First-principles data

barium strontium calcium arsenide (BaSrCaAs2) (Cmc2_1) was studied in DD-PBE0, where its calculated band gap equals 1.79 eV.
Within TPSSh, Sr3GeO5 (P-43m) (at 20 GPa) is found to have a calculated band gap of 3.79 eV.
Within HSE, Ga5P3As2 (C2) is found to have a calculated band gap of 2.16 eV. In the lab, GaAs0.4P0.6 (alloy, F-43m) shows a band gap of 2.1 eV (300 K).
Cu2MgTiS2Se2 (Fmm2) was studied in r2SCANh, where its calculated band gap equals 1.60 eV.
monoclinic CaSi2O5 was studied in HISS, where its calculated band gap equals 8.13 eV.
Cd4ZnSe2Te3 (Imm2) was studied in HSE, where its calculated band gap equals 1.38 eV.
Ge5SSe3Te (R3m) was studied in GGA-PBEsol, where its calculated band gap equals 0.31 eV.
Within r2SCANh, K2HgSnSSe3 (Cm) is found to have a calculated band gap of 1.45 eV.
Within r²SCAN, Zr2CO (R3m) (on the lattice of Ti2CO) is found to have a calculated band gap of 0.00 eV.
the V-Sn compound V2Sn (I4/mmm) (+2% biaxial strain in the (100) plane, other dimensions held) was studied in r2SCAN+SOC, where its calculated band gap equals 0.00 eV.
InSbS3 (Cmc21) (-1.2% uniaxial strain along [010]) was studied in PBE0, where its calculated band gap equals 1.69 eV.
D03 Fe3Ge (+2% biaxial strain in the (110) plane) was studied in PBEsol+DMFT, where its calculated band gap equals 0.00 eV.